Calculated properties

1. KBi4O6I (P6/mmm): DFT (PBEsol) (remark: without LO-TO splitting) top optical phonon 660 cm⁻¹
2. Cd2SeTe (P-4m2): DFT (PBEsol) energy of formation -0.5 eV per atom
3. PdPbBi (I4mm), +1.5% (001) biaxial strain: r2SCAN meta-GGA (remark: doubtful: it includes the strain energy of another functional's geometry) energy relative to the unstrained cell 0.651 meV/atom
4. Mg2ZnO3 (P-3m1), +2% (0001) biaxial strain: DFT-LDA (remark: without LO-TO splitting) top optical phonon 612 cm⁻¹
5. RuCo2NiSi8 (C2/m), -1% (010) biaxial strain: DFT (PBEsol) computed band gap 0.0 eV
6. B6N5P (Cm), -1% (010) biaxial strain: r2SCAN meta-GGA lattice constant a 9.891 Å, lattice constant b 2.663 Å, lattice constant c 6.356 Å, density 3.426 g/cm³, mean distance to the nearest neighbour 1.588 Å, shortest distance from P to its first shell of neighbours 1.782 Å
7. Ca2TiMnO6 (P4/mmm): revPBE (remark: not the ground state; doubtful: it includes the strain energy of another functional's geometry) energy of formation -2.6 eV per atom
8. GeSi2 (P3m1): GFN1-xTB (tight binding) (remark: without LO-TO splitting) top optical phonon 438 cm⁻¹
9. Ni3CuBi2 (P-6m2): r2SCAN meta-GGA density of states within about 0.2 eV of the Fermi level 0.614 states/eV per atom
10. CoAuSn8 (C222): DFT (PBE) elastic Debye temperature 205.4 K
11. ordered Ge0.25Si0.75O2 (R3m): r2SCAN meta-GGA computed band gap 5.5 eV
12. MnSe (Fm-3m): HSE06 hybrid DFT (remark: not the ground state) net moment 2.5 μB per atom
13. D022 TiAl3: DFT (PBE) (remark: without LO-TO splitting) top optical phonon 342 cm⁻¹
14. Sb (Pm-3m), at 8 GPa: r2SCAN meta-GGA (remark: doubtful) density of states within about 0.2 eV of the Fermi level 0.402 states/eV per atom
15. BeY2P2S (P-6m2): DFT (PBE) mean electron mass 0.60 electron masses
16. LaGaGe (P-6m2): r2SCAN meta-GGA (remark: doubtful) density of states within about 0.2 eV of the Fermi level 0.227 states/eV per atom
17. chalcopyrite CuGaTe2: PET-MAD-S 1.6+D3(BJ) (machine-learned potential) volume 27 Å³ per atom
18. CaMnSb2 (I4/mmm), with the lattice vectors of BaMnSb2: DFT (PBE) net moment 1.1 μB per atom
19. Ag2BiSb (P-6m2): DFT (PBE) energy of formation 0.1 eV per atom
20. δ-TaN (Fm-3m): DFT (PBEsol) computed band gap 0.0 eV [measured: band gap 0 eV (NaCl type, a metal, no gap)]
21. LiNiAlF6 (P321): r2SCAN meta-GGA largest spin moment on one atom 1.790 μB
22. InGaSSe (P-3m1), +2.4% biaxial strain in the (0001) plane: HSE06@PBE computed smallest direct gap 0.883 eV
23. Fe3Zn (Fm-3m), at 5 GPa: WC density of states within about 0.2 eV of the Fermi level 1.062 states/eV per atom, mean Fermi velocity 1.974 10⁵ m/s, spin polarisation near the Fermi level -55.90 %, largest spin moment on one atom 2.266 μB
24. ordered Ge0.5Si0.5O2 (Cmmm), -2% (100) biaxial strain: GW (G0W0@PBE) computed smallest direct gap 6.219 eV
25. Pb2SbTaO6 (P4/mmm): PW91 (remark: doubtful: it includes the strain energy of another functional's geometry) energy of formation -1.6 eV per atom
26. ZnCl2 (P4_2/nmc): DFT-LDA volume 22 Å³ per atom [measured: ZnCl2 (P21/c): volume 25.33 Å³/atom (diffraction)]
27. ordered Sn0.2Si0.3Ge0.5 (R3m), -0.75% strain applied along the [0001] axis: DFT (PBE) energy relative to the unstrained cell 0.537 meV/atom, uniaxial stress, positive in tension -0.895 GPa
28. NaNbO2S (P4/mmm), under 20 GPa: optB88-vdW (remark: doubtful) mean electron mass 0.22 electron masses
29. NbN (P6_3mc), under 6 GPa: PET-MAD-S 1.6 (machine-learned potential) volume 13 Å³ per atom [measured: NbN (Fm-3m) at ambient pressure: volume 10.47 Å³/atom (diffraction)]
30. Al2PAs (R3m), at 8 GPa: GW (G0W0@PBE) computed smallest direct gap 2.902 eV
31. Al3PAs2 (P3m1), with the lattice vectors of Ga3PAs2: rSCAN hole mass (harmonic mean over directions) 0.299 m_e
32. Sn2SSe2Te (P3m1), under 8 GPa: DFT-LDA (remark: doubtful: the k-mesh, or the interpolation on it, may be too coarse) volume 22 Å³ per atom